Simulation summary

At the HSE06@PBE level, HfO2 in P42/nmc (-2.4% biaxial strain in the (100) plane) shows a calculated direct gap E_g,dir of 6.463 eV. In experiments on unstrained HfO2 (monoclinic, P21/c), the smallest direct gap is 5.61 eV (powder, 300 K, diffuse reflectance). At the DFT (r2SCAN) level, rhombohedral scandium yttrium oxide ScYO3 in R-3, no. 148 shows a calculated direct gap E_g,dir of 5.129 eV.